DFT results

GeSi3C3Sn (space group P3m1), uniaxially strained by -3% along [0001], zero transverse strain by M06-SX -> computed band gap 0.00 eV
TiPt3Ag2 (space group Cmmm) by HISS+SOC -> computed band gap 0.00 eV
CaCdZnSi2 (space group I-4m2) by MACE-MPA-0 (machine-learned potential) (remark: without LO-TO splitting) -> highest zone-center phonon frequency 397 cm⁻¹
CoCu3 (space group Pm-3m), ↑↑↓↓ spin order by HSE06 hybrid DFT -> net magnetic moment 0.00 μB per atom
ordered GeSe0.5Te0.5, two-dimensional crystal, biaxial in-plane strain ε = +1.5% by HLE17 (remark: doubtful) -> ionization potential 5.61 eV
Ba2Au5Sb2As (space group P-4m2) by r2SCAN meta-GGA -> volume 26.2 Å³ per atom
VSi (space group Fm-3m) by HSE06 hybrid DFT (remark: doubtful: it includes the strain energy of another functional's geometry) -> energy relative to the P213 structure 500.2 meV/atom
ZnCdTe2 (space group P-4m2), -3% uniaxial strain along [110] by RS-DDH -> computed band gap 1.50 eV
ordered Sr0.5Ca0.5Se2 (space group P4/nbm) by HSE06 hybrid DFT -> volume 26.1 Å³ per atom
CaSiP2O8 (space group C2/c), uniaxial strain ∥ [001]: -2.4% by r2SCAN meta-GGA -> energy relative to the unstrained cell 3.378 meV/atom, uniaxial stress, positive in tension -3.646 GPa
GaAlBAs3 (space group Cm) by PET-OMAD-S (machine-learned potential) -> lowest optical phonon at the zone centre (negative if imaginary) 82.71 cm⁻¹
lithium niobate-type MgTiO3, uniaxial strain ∥ [1-100]: +1.5% by rigid-ion Morse (force field) -> energy relative to the unstrained cell 1.908 meV/atom, uniaxial stress, positive in tension 3.955 GPa
ordered NbW0.5Mo0.5Co4 (space group P3m1) by r2SCAN+rVV10 (remark: doubtful: a missing or small moment may come from starting with too little spin, or none) -> volume 12.0 Å³ per atom
InAl2GaAs2P2 (space group Cm) by r2SCAN meta-GGA -> computed band gap 1.27 eV
Mn3AsCl2Br (space group Pm), -1% biaxial strain in the (010) plane by r2SCAN meta-GGA -> density of states within about 0.2 eV of the Fermi level 0.477 states/eV per atom, spin polarisation near the Fermi level -79.38 %, largest spin moment on one atom 4.455 μB
GeS2 (space group I-42d), uniaxial strain ∥ [001]: +1.5% by r2SCAN meta-GGA -> volume 24.2 Å³ per atom [measured: unstrained GeS2 (I-42d): volume = 22.88 Å³/atom (diffraction)]
Pb2ScBiO6 (space group R-3), uniaxial strain ∥ [0001]: -0.75% by HSE06 hybrid DFT -> mean transverse strain 0.140 %
Rb2CuAgHfTe4 (space group C222) by PET-OMat-S (machine-learned potential) -> volume 34.6 Å³ per atom
La2CoGa8 (space group P4/mmm) by DFT-LDA -> density of states within about 0.4 eV of the Fermi level 0.431 states/eV per atom
tetragonal SrRuO3 (space group I4/mcm) by r2SCAN+rVV10 -> net magnetic moment 0.40 μB per atom [measured: SrRuO3 (orthorhombic distorted perovskite (GdFeO3 type), Pnma): saturation moment per atom = 0.28 μB (high-field magnetization)]
Ru3PtAl4 (space group R-3m), (0001) in-plane biaxial strain of +1.5% by r2SCAN meta-GGA -> mean in-plane stress, positive in tension 6.310 GPa
tetragonal CHN (space group I4mm), at 4 GPa by M05-2X -> computed smallest direct gap 10.89 eV
C16H16N2O4 (space group P-1) by HSE06+D3(BJ) -> computed smallest direct gap 4.725 eV
SiC2N4 (space group Pn-3m) by HSE06 hybrid DFT -> computed band gap 5.59 eV